Calculated properties

F$_4$Na$_2$O$_2$W (C2/m)
functional: vdW-DF2
computed VBM–CBM gap: 2.27 eV

AgIn$_4$Ni (P4/mmm), at 3 GPa
functional: HISS
computed VBM–CBM gap: 0.00 eV

PbSSe$_3$Zn$_3$ (Pmm2), on the lattice of PbCd3SSe3
functional: DD-PBE0
computed VBM–CBM gap: 1.45 eV

SrPbCu2O2S2 (P3m1)
functional: HSE03
computed VBM–CBM gap: 0.00 eV

AlNbO$_4$ (P2/c)
functional: HSE06
computed VBM–CBM gap: 4.75 eV

As$_5$Ga$_6$N (P31m)
functional: HSE06
computed VBM–CBM gap: 0.48 eV

Pb$_2$SSnTe$_2$ (P3m1), +1.6% biaxial strain in the (0001) plane
functional: HSE06
computed VBM–CBM gap: 0.74 eV

AuCu$_2$NiSn$_8$ (I4/mmm)
functional: PBEsol
computed VBM–CBM gap: 0.00 eV

O$_3$Y$_2$ (Pbcn)
functional: r2SCAN
computed VBM–CBM gap: 4.89 eV
experiment: O3Y2 (cubic bixbyite, Ia-3): optical gap = 5.71 eV (powder, diffuse reflectance)

Nb$_2$Ta$_4$W$_3$ (P$\bar{3}$m1)
functional: HSE06
computed VBM–CBM gap: 0.00 eV

1T-WS2 (P-3m1)
functional: HSE06+D3(BJ)
computed VBM–CBM gap: 0.00 eV
experiment: WS2 (2H, P63/mmc): band gap = 1.35 eV (bulk)

BInN$_2$ (P$\bar{4}$m2), +3% uniaxial strain along [001], other dimensions held
functional: mBEEF
computed VBM–CBM gap: 0.86 eV

HgMgTe$_3$Zn (P2)
functional: r²SCANh
computed VBM–CBM gap: 0.95 eV

AlPt$_2$Y (R$\bar{3}$m)
functional: HSEsol
computed VBM–CBM gap: 0.00 eV

ILi$_6$O$_5$Sb (F$\bar{4}$3m)
functional: r²SCAN+D3(BJ)-ATM
computed VBM–CBM gap: 2.92 eV

ordered Cd$_{0.5}$Zn$_{0.5}$Se (R3m)
functional: HSE06
computed VBM–CBM gap: 1.69 eV
experiment: Cd0.5Zn0.5Se (alloy, F-43m): band gap = 2.1 eV (experimental value quoted from Adachi's 2009 compilation)

Fe$_5$Hf (F$\bar{4}$3m), at 2.5 GPa
functional: r²SCAN+rVV10
computed VBM–CBM gap: 0.00 eV

BeAu2SiTe4 (I-4)
functional: revPBE0
computed VBM–CBM gap: 1.65 eV

CuO$_2$Sc (C2/m)
functional: optB88-vdW
computed VBM–CBM gap: 2.37 eV
experiment: CuO2Sc (phase not stated): optical gap = 3.3 eV

Pb2Cd2S3Te (Pm)
functional: HISS
computed VBM–CBM gap: 1.94 eV

ordered LaTa$_{0.5}$Nb$_{0.5}$S$_4$ (C2)
functional: MS1
computed VBM–CBM gap: 0.91 eV

AgLaSSe$_2$Sr (Cmcm)
functional: HSE06
computed VBM–CBM gap: 2.37 eV

Cd$_3$HgSe$_6$Zn$_2$ (P1)
functional: HSE06
computed VBM–CBM gap: 1.36 eV

CsLiMnTe$_2$ (I$\bar{4}$m2), -0.8% biaxial strain in the (001) plane
functional: r2SCAN
remark: not the ground state
computed VBM–CBM gap: 1.40 eV

C15 Co$_2$Ta (Fd$\bar{3}$m)
functional: mBEEF
computed VBM–CBM gap: 0.00 eV

Ca$_2$O$_8$Si$_3$ (C2/m)
functional: HISS+SOC
computed VBM–CBM gap: 7.38 eV

CdPRb (P6$_3$/mmc), on the lattice of KCdP
functional: HSE06
computed VBM–CBM gap: 1.10 eV

ordered Al$_{0.5}$In$_{0.5}$NbO$_4$ (P2)
functional: HSE06
computed VBM–CBM gap: 4.86 eV

IrIn6 (P4/mmm), -1.5% biaxial strain in the (110) plane
functional: PBEsol
computed VBM–CBM gap: 0.00 eV

HfO$_6$ScTa (P4$_2$nm), +4.5% uniaxial strain along [100], other dimensions held
functional: CAM-B3LYP
computed VBM–CBM gap: 8.09 eV

AsB$_2$Sb (P$\bar{4}$m2), +4.5% shear strain between [100] and [001]
functional: LDA
computed VBM–CBM gap: 0.66 eV

AgGa3As2S2 (P-4m2)
functional: LC-ωPBE
computed VBM–CBM gap: 6.11 eV